Calculated properties

| Compound | expt. | Theory | Calculated band gap E_g [eV] |
|---|---|---|---|
| columbite-type tin(IV) oxide | SnO2 (Pbcn): band gap 3.74 eV (film, optical transmission) | HSE06 | 3.13 |